DFT results

compound, symmetry, system, lab value, method, remark, result
Hf3S5Te, "P31m, no. 157", "neutral fluorine interstitial, 27-atom simulation cell", -, BEEF-vdW, -, calculated widest gap near the Fermi level 0.964 eV; calculated gap between filled and empty levels 0.000 eV
CdCN2, R-3m, "Sr substituting for Cd, 1 in 13", -, CAM-B3LYP, -, calculated widest gap near the Fermi level 6.654 eV; calculated gap between filled and empty levels 6.654 eV
InGa3Al2N6, "C2, no. 5", "carbon-for-nitrogen substitution (site 1 of 3), sublattice concentration 1/18", -, DSH, doubtful, calculated widest gap near the Fermi level 2.042 eV
CaAsSe3, "P1, no. 1", "sulfur-for-arsenic substitution (site 1 of 2), sublattice concentration 1/6", -, AM05, "doubtful: the moment doesn't fit the electron count, so bands are partly filled on this k-mesh", calculated widest gap near the Fermi level 0.426 eV; calculated gap between filled and empty levels 0.000 eV
hexagonal ZnTe, "P63mc, no. 186", "germanium-for-zinc substitution, sublattice concentration 1/18", "ZnTe (P63mc): band gap = 2.3 eV (nanostructure, micro-photoluminescence of single nanowires at room temperature)", SOGGA11, -, calculated widest gap near the Fermi level 1.186 eV; calculated gap between filled and empty levels 1.186 eV
LiSrCrF6, P312, "neutral F vacancy, 27-atom cell", -, HSE06 hybrid DFT, -, calculated widest gap near the Fermi level 3.310 eV; calculated gap between filled and empty levels 3.310 eV; net spin moment of the cell 10 μB; largest spin moment on one atom 3.606 μB
cubic SnO2, "Pa-3, no. 205", "silicon-for-oxygen substitution, doped with 6.25% silicon", undoped SnO2 (P42/mnm): band gap = 3.59 eV, HSE06 hybrid DFT, -, calculated widest gap near the Fermi level 1.352 eV; calculated gap between filled and empty levels 1.163 eV
Sn5O6, P21/c, "Tl substituting for Sn (site 1 of 3), 10% Tl", -, r2SCAN meta-GGA, -, calculated widest gap near the Fermi level 1.038 eV; calculated gap between filled and empty levels 0.000 eV
Ga6Al2N5P3, "Pm, no. 6", -, -, HSE06 hybrid DFT, -, calculated widest gap near the Fermi level 0.926 eV; calculated gap between filled and empty levels 0.926 eV
InGaAl2P4, "Pmm2, no. 25", -, -, GW (G0W0 from PBE), -, calculated widest gap near the Fermi level 1.849 eV; calculated gap between filled and empty levels 1.849 eV
Ga3Al2N2P3, "Cm, no. 8", "neutral gallium vacancy (site 1 of 3), 30-atom simulation cell", -, HSE06 hybrid DFT, -, calculated widest gap near the Fermi level 0.524 eV; calculated gap between filled and empty levels 0.524 eV; net spin moment of the cell 1 μB; largest spin moment on one atom 0.405 μB
Rb6AlSb3, "P21/m, no. 11", -, -, HSE06 hybrid DFT, -, calculated widest gap near the Fermi level 0.885 eV; calculated gap between filled and empty levels 0.885 eV
PdZnF4, I-4, -, -, GGA-PBEsol, -, calculated widest gap near the Fermi level 1.466 eV; calculated gap between filled and empty levels 1.466 eV
GaAlAsSb, "P-4m2, no. 115", -, -, RS-DDH, -, calculated widest gap near the Fermi level 1.034 eV; calculated gap between filled and empty levels 1.034 eV
KNbO3, Amm2, -, -, HSE06 hybrid DFT, -, calculated widest gap near the Fermi level 3.612 eV; calculated gap between filled and empty levels 3.612 eV
Ga5Al3PAs7, "P1, no. 1", "selenium-for-arsenic substitution (site 6 of 7), sublattice concentration 1/14", -, GGA-PBEsol, -, calculated widest gap near the Fermi level 0.882 eV; calculated gap between filled and empty levels 0.000 eV
Cs2SeF2Cl4, I4/mmm, "neutral Cl interstitial, 36-atom cell", -, r²SCAN+D4, "doubtful: the cell, or its vacuum, may be too small for this result", calculated widest gap near the Fermi level 0.940 eV
Ba2SiS4, "P21/m, no. 11", -, -, GGA-PBEsol, -, calculated widest gap near the Fermi level 2.927 eV; calculated gap between filled and empty levels 2.927 eV
NaBiZr2O6, C2/m, "neutral Na interstitial, 30-atom cell", -, HSE06 hybrid DFT, -, calculated widest gap near the Fermi level 2.222 eV; calculated gap between filled and empty levels 1.528 eV; net spin moment of the cell 1 μB; largest spin moment on one atom 0.154 μB
Al7P6As, "R3m, no. 160", "neutral aluminum vacancy (site 2 of 7), 56-atom simulation cell", -, GGA-PBEsol, "doubtful: the moment doesn't fit the electron count, so bands are partly filled on this k-mesh", calculated widest gap near the Fermi level 0.702 eV; calculated gap between filled and empty levels 0.000 eV
ZrS2Br2, -, "neutral Zr vacancy in a sheet, 30-atom cell", -, r²SCAN+D3(BJ)-ATM, -, calculated widest gap near the Fermi level 1.917 eV; calculated gap between filled and empty levels 0.171 eV
SrSiO3, Pm-3m, -, -, HISS, -, calculated widest gap near the Fermi level 6.290 eV; calculated gap between filled and empty levels 6.290 eV
MgAgCl3, "R-3, no. 148", "neutral chlorine vacancy, 40-atom simulation cell", -, GW (G0W0 from r²SCAN), doubtful, calculated widest gap near the Fermi level 1.977 eV
CaWO4, "I41/a, no. 88", -, -, PBEsol+SOC, -, calculated widest gap near the Fermi level 4.063 eV; calculated gap between filled and empty levels 4.063 eV
Ga3Al5N4P4, "Pm, no. 6", "mercury-for-gallium substitution (next to 3 N and 1 P), sublattice concentration 1/6", -, HSE06 hybrid DFT, doubtful, calculated widest gap near the Fermi level 0.620 eV
InGaAsSb, "I212121, no. 24", -, -, HSE06 hybrid DFT, -, calculated widest gap near the Fermi level 0.378 eV; calculated gap between filled and empty levels 0.378 eV
RbSb, "P21/c, no. 14", "bismuth-for-antimony substitution (8-fold site), sublattice concentration 1/16", undoped RbSb (P212121): band gap = 0.88 eV, r2SCAN meta-GGA, -, calculated widest gap near the Fermi level 0.865 eV; calculated gap between filled and empty levels 0.865 eV
tetragonal zircon BiVO4, -, -, -, DFT-LDA, -, calculated widest gap near the Fermi level 2.501 eV; calculated gap between filled and empty levels 2.501 eV
chalcopyrite ZnSiAs2, -, "cobalt-for-zinc substitution, sublattice concentration 1/8", "undoped ZnSiAs2 (chalcopyrite, I-42d): band gap = 1.7 eV (300 K, direct)", HSE06 hybrid DFT, -, calculated widest gap near the Fermi level 1.448 eV; calculated gap between filled and empty levels 1.448 eV; net spin moment of the cell 3 μB; largest spin moment on one atom 2.427 μB
Ba2SeTe, P4/mmm, -, -, HSE06 hybrid DFT, -, calculated widest gap near the Fermi level 2.483 eV; calculated gap between filled and empty levels 2.483 eV
stibnite Sb2S3, "Pnma, no. 62", "vanadium-for-antimony substitution (3-fold site), sublattice concentration 1/16", undoped Sb2S3 (Pnma): band gap = 1.7 eV (0 K), DD-RSH-CAM, -, calculated widest gap near the Fermi level 1.622 eV; calculated gap between filled and empty levels 1.622 eV; net spin moment of the cell 2 μB; largest spin moment on one atom 1.912 μB
Cd3Zn3S4Se2, "P-4m2, no. 115", -, -, HSE06 hybrid DFT, -, calculated widest gap near the Fermi level 2.174 eV; calculated gap between filled and empty levels 2.174 eV